Computed values

YPt₂ [Fd3̄m] by PBE => volume 19 Å³/atom; vs observed: volume = 18.22 Å³/atom (diffraction)
YAlN₂ [P3m1], at a pressure of 1.5 GPa by PBEsol => volume 14 Å³/atom
SrHgO₂ [R3̄m] by LDA => volume 19 Å³/atom; vs observed: SrHgO2 (P3221): volume = 20.14 Å³/atom (diffraction)
cubic Rb₂Se by PBEsol => density 3.295 g/cm³, mean distance to the nearest neighbour 3.446 Å, lattice constant a 7.957 Å, mean distance from the Rb site to its 4 nearest neighbours 3.446 Å; vs observed: density = 3.22 g/cm³ (cubic, 298 K), a = 8.01 Å (cubic)
GaAl₂SbAs₂ [I4̄m2] by PBE => energy of formation -0.3 eV/atom
beta-Mg₃As₂ [P3̄m1] by PET-OMat-S (machine-learned potential) => energy of formation -0.6 eV/atom; vs observed: Mg3As2 (phase not stated): formation enthalpy = -371.5 kJ/mol, or -0.7701 eV/atom (298 K)
ordered Sc₀.₅Al₀.₅N [P4/mmm] by PBEsol => lattice constant a 3.037 Å, lattice constant c 4.315 Å, density 4.171 g/cm³, mean distance to the nearest neighbour 2.147 Å
rocksalt NaF, +1% [111] uniaxial strain by PBE+D3 => energy relative to the unstrained cell 0.211 meV/atom, uniaxial stress, positive in tension 0.569 GPa